crystal & space group & case & measured & theory & result \\
\hline
ordered Mg0.5Zn0.5O & P3m1 & ordered P3m1 structure with 50% unlike-atom pairs & Mg0.5Zn0.5O (alloy): band gap = 4.5 eV (film) & HSE06@PBE & calculated E_gap 3.5 eV \\
CoBa2S2Br2 & I4/mmm & ferromagnetic order & - & DFT-PBE & formation energy from the elements -1.5 eV atom⁻¹ \\
cesium silver indium chloride & P4/mmm & same cell size and shape as Cs2AgGaCl6 & - & DFT-PBEsol & N(E) within ~0.2 eV of E_F 0.099 states/eV per atom \\
NbWO4 & Cmmm & (001) in-plane biaxial strain of +1.5% & - & DFT-PBEsol & N(E) within ~0.2 eV of E_F 0.478 states/eV per atom; strain energy 8.756 meV per atom; average in-plane stress (tensile positive) 8.113 GPa \\
bromine trifluoride & Cmc2_1 & uniaxial [001] strain of +3% & - & DFT (LDA) & orientationally averaged effective hole mass (harmonic average) 1.958 m0 \\
GeHfO4 & Cmmm & - & GeHfO4 (I41/a): volume = 10.34 Å³/atom (diffraction) & PET-OMAD-S (machine-learned potential) & average volume per atom 11 A^3/atom \\
Nb3ZrC4 & R-3m & (0001) in-plane biaxial strain of -1.5% & - & DFT-PBE & average volume per atom 11 A^3/atom \\
CoFeSi4 & Imma & - & - & DFT-PBE & formation energy from the elements -0.4 eV atom⁻¹ \\